At the PBE+D3(BJ) level, InAlSe2 (Cm) (+2% uniaxial strain along [100]) shows a volume of 24 Å³/atom.

According to rVV10, tetragonal zinc(II) oxide (P4/mmm) ((001) in-plane biaxial strain of -1.2%) has a strain energy Es of 6.564 meV per atom and an average in-plane normal stress (+ tensile, − compressive) of -6.318 GPa.

At the r²SCAN level, Ga2AlP2Sb (P3m1) shows a volume of 23 Å³/atom.

According to PBE, NbVAsP (Imm2) has a formation enthalpy of -0.7 eV atom⁻¹.

At the PBEsol level, rhombohedral RhCu5Al2 (R-3m) (remark: doubtful: it includes the strain energy of another functional's geometry) shows a formation enthalpy of -0.2 eV atom⁻¹.

According to PET-OMAD-S (machine-learned potential), rhombohedral HfGeSi4N8 (R3m) has a volume of 9 Å³/atom.

At the PBEsol level, rhombohedral HfTaC2 (R-3m) (under uniaxial strain of +2.4% in the [1-100] direction, other dimensions fixed) shows a DOS near EF (about ±0.2 eV) of 0.282 states/eV per atom and an average vF of 7.312 10⁵ m/s.

According to r²SCAN, orthorhombic Ti3Mn3InAs (Amm2) (remark: doubtful) has a net magnetic moment μ of 0.7 Bohr magnetons per atom.

According to PBEsol, tetragonal LMP (I-4) has a maximum local spin moment of 4.426 μB and an energy relative to the Pnma phase of 17.45 meV per atom. In experiments on LiMnPO4 (Pnma), the ordered moment is 4.29 μB (for Mn).

According to HSE06@PBE, tetragonal Ca2HfSnO6 (I4/m) (constrained to the Sr2HfSnO6 lattice) has a calculated Eg (direct) of 5.106 eV.

According to r²SCAN, Ta3Nb3Al4 (Amm2) has a calculated Eg of 0.0 eV.

At the PBE+U+D3(BJ)-ATM level, rhombohedral BaSc2HfO6 (R32) shows an electron band mass of 0.51 mₑ.